According to PBE, a neutral cobalt vacancy defect in half-Heusler TiCoSb in F-43m (24-atom cell) (remark: doubtful: the moment doesn't fit the electron count, so bands are partly filled on this k-mesh) has a theoretical widest gap near the Fermi level of 0.713 eV and a theoretical gap between filled and empty levels of 0.000 eV. At the PBE level, a neutral copper vacancy defect in KCuH₃ in I4/mcm (30-atom cell) shows a theoretical widest gap near the Fermi level of 1.007 eV and a theoretical gap between filled and empty levels of 0.000 eV. At the GFN1-xTB (tight binding) level, chlorine replacing selenium in ZrSSe in Imma (1 in 8) shows a theoretical widest gap near the Fermi level of 0.645 eV and a theoretical gap between filled and empty levels of 0.000 eV. In the lab, ZrSSe (P-3m1) shows a band gap of 1.46 eV (single crystal, n-type, approximate). At the HSEsol level, Mg₃ZnO₄ in R-3m shows a theoretical widest gap near the Fermi level of 4.806 eV and a theoretical gap between filled and empty levels of 4.806 eV. According to PBEsol, a neutral C interstitial in 4H-SiC in P63mc (32-atom cell) (remark: doubtful: the moment doesn't fit the electron count, so bands are partly filled on this k-mesh) has a theoretical widest gap near the Fermi level of 0.762 eV and a theoretical gap between filled and empty levels of 0.000 eV. Experimentally, undoped SiC (4H, P63mc) has a band gap of 3.26 eV (indirect). According to PBEsol, a neutral niobium antisite on the tantalum site in TaNbO₅ in Pmc2₁ (28-atom cell) has a theoretical widest gap near the Fermi level of 2.620 eV and a theoretical gap between filled and empty levels of 2.620 eV. According to HSE06, a neutral aluminum vacancy defect (site 3 of 6) in Al₈As₇Bi in Pmm2 (32-atom cell) has a theoretical widest gap near the Fermi level of 0.840 eV and a theoretical gap between filled and empty levels of 0.000 eV. According to PBE, tin replacing indium in YSc₂InN₄ in I-4m2 (1 in 4) has a theoretical widest gap near the Fermi level of 0.417 eV and a theoretical gap between filled and empty levels of 0.000 eV. According to B3LYP, HfZrS₂Se₂ in P3m1 (under +2.4% of biaxial strain in the (0001) plane) has a theoretical widest gap near the Fermi level of 1.700 eV and a theoretical gap between filled and empty levels of 1.700 eV. At the r2SCAN level, arsenic replacing oxygen in HfSiO₄ in I4₁/amd (1 in 24) shows a theoretical widest gap near the Fermi level of 2.015 eV and a theoretical gap between filled and empty levels of 0.989 eV. In the lab, undoped HfSiO4 (amorphous) shows a band gap of 6.0 eV. According to PBE+U+D3, copper replacing magnesium (site 1 of 3) in Mg₅Zn₂O₇ in C2/m (10% Cu) (remark: doubtful) has a theoretical widest gap near the Fermi level of 1.513 eV. At the PBEsol level, Sn₃Si₃N₈ in P-6 shows a theoretical widest gap near the Fermi level of 1.410 eV and a theoretical gap between filled and empty levels of 1.410 eV. According to PBEsol, a neutral silicon antisite on the carbon site (site 2 of 2) in GeSiC₂ in R3m (28-atom cell) has a theoretical widest gap near the Fermi level of 0.300 eV and a theoretical gap between filled and empty levels of 0.300 eV. At the r2SCAN level, a neutral germanium antisite on the silicon site (next to 1 Ge and 3 Si) in GeSi₃ in P3m1 (under -1.5% of biaxial strain in the (0001) plane, 36-atom cell) shows a theoretical widest gap near the Fermi level of 0.591 eV and a theoretical gap between filled and empty levels of 0.591 eV. At the HSEsol level, cadmium replacing gallium in InGaSe₂ in P-6m2 (1 in 8) shows a theoretical widest gap near the Fermi level of 0.661 eV and a theoretical gap between filled and empty levels of 0.000 eV. According to PBEsol+D3, zincblende BeSe in F-43m has a theoretical widest gap near the Fermi level of 2.506 eV and a theoretical gap between filled and empty levels of 2.506 eV. Experiment gives it a band gap of 4.0 eV. At the HSE06 level, germanium replacing silicon in β-Mg₂Si (1 in 8) shows a theoretical widest gap near the Fermi level of 0.516 eV and a theoretical gap between filled and empty levels of 0.516 eV. When undoped Mg2Si (Fm-3m) is measured, the band gap is 0.77 eV (extrapolated to 0 K). At the r2SCAN level, N substituting for O (site 4 of 5) in Mg2Zn3O5 in R3m (20% N) (remark: doubtful: the moment doesn't fit the electron count, so bands are partly filled on this k-mesh) shows a theoretical widest gap near the Fermi level of 0.680 eV and a theoretical gap between filled and empty levels of 0.000 eV. In the lab, Zn0.6Mg0.4O (alloy, wurtzite, P63mc) shows an optical gap of 4.35 eV (film, 298 K, direct-gap plot, excitonic edge, barrier layer, optical transmittance). According to PBEsol, Si₅GeN₈ in I-4 has a theoretical widest gap near the Fermi level of 3.562 eV and a theoretical gap between filled and empty levels of 3.562 eV. At the PBE level, Cs₃TeF in Pm-3m shows a theoretical widest gap near the Fermi level of 2.094 eV and a theoretical gap between filled and empty levels of 2.094 eV. At the PBE level, a neutral tin vacancy defect in cubic BaSnO₃ in Pm-3m (40-atom cell) (remark: doubtful: the moment doesn't fit the electron count, so bands are partly filled on this k-mesh) shows a theoretical widest gap near the Fermi level of 1.780 eV and a theoretical gap between filled and empty levels of 0.000 eV. Measurements on undoped BaSnO3 (cubic perovskite, Pm-3m) find a band gap of 3.17 eV (single crystal, 5 K, optical absorption). At the rev-vdW-DF2 level, gallium replacing silicon in ZnSiN₂ in R3m (1 in 7) shows a theoretical widest gap near the Fermi level of 0.967 eV and a theoretical gap between filled and empty levels of 0.000 eV. According to LDA, nitrogen replacing oxygen (next to 4 Pb) in PbSnO₂ in P4/nmm (under +1.6% of biaxial strain in the (001) plane, 25% N) has a theoretical widest gap near the Fermi level of 0.228 eV and a theoretical gap between filled and empty levels of 0.000 eV. At the HSE06@PBE level, a neutral Se vacancy in zinc-blende ZnSe in F-43m (32-atom cell) shows a theoretical widest gap near the Fermi level of 2.502 eV and a theoretical gap between filled and empty levels of 2.502 eV. As measured, undoped ZnSe (sphalerite, F-43m) has a band gap of 2.58 eV (at Γ). According to HSE03, a neutral tin vacancy defect in Sr₂SnS₄ in Ama2 (28-atom cell) has a theoretical widest gap near the Fermi level of 1.937 eV and a theoretical gap between filled and empty levels of 1.937 eV. At the HSE06@PBE level, SbAlSe₃ in P3m1 shows a theoretical widest gap near the Fermi level of 1.333 eV and a theoretical gap between filled and empty levels of 1.333 eV. According to r2SCAN0, a neutral silicon antisite on the germanium site (site 1 of 2) in Ge₃Si₇ in Imm2 (30-atom cell) has a theoretical widest gap near the Fermi level of 1.981 eV and a theoretical gap between filled and empty levels of 1.981 eV. When Si0.7Ge0.3 (alloy, amorphous) is measured, the optical gap is 1.55 eV (film, hydrogenated (a-Si1-xGex:H), glow discharge). At the LDA level, a neutral Zn interstitial in Zn3S2Se in Cm (under +1.2% of biaxial strain in the (11-20) plane ({110} on the underlying cubic axes), 24-atom cell) shows a theoretical widest gap near the Fermi level of 0.336 eV and a theoretical gap between filled and empty levels of 0.000 eV. According to PBE0@PBE, a neutral silicon antisite on the germanium site in Ge₃Si₃N₈ in R3 (28-atom cell) has a theoretical widest gap near the Fermi level of 5.364 eV and a theoretical gap between filled and empty levels of 5.364 eV. According to LDA, arsenic replacing tellurium (site 4 of 4) in Mo₄SSe₃Te₄ in P3m1 (1 in 12) (remark: doubtful) has a theoretical widest gap near the Fermi level of 0.236 eV. At the GFN1-xTB (tight binding) level, PbSi4Ge5 in I-4 shows a theoretical widest gap near the Fermi level of 0.489 eV and a theoretical gap between filled and empty levels of 0.489 eV. According to HSE06@PBE, SnSi4C5 in R3m has a theoretical widest gap near the Fermi level of 1.939 eV and a theoretical gap between filled and empty levels of 1.939 eV.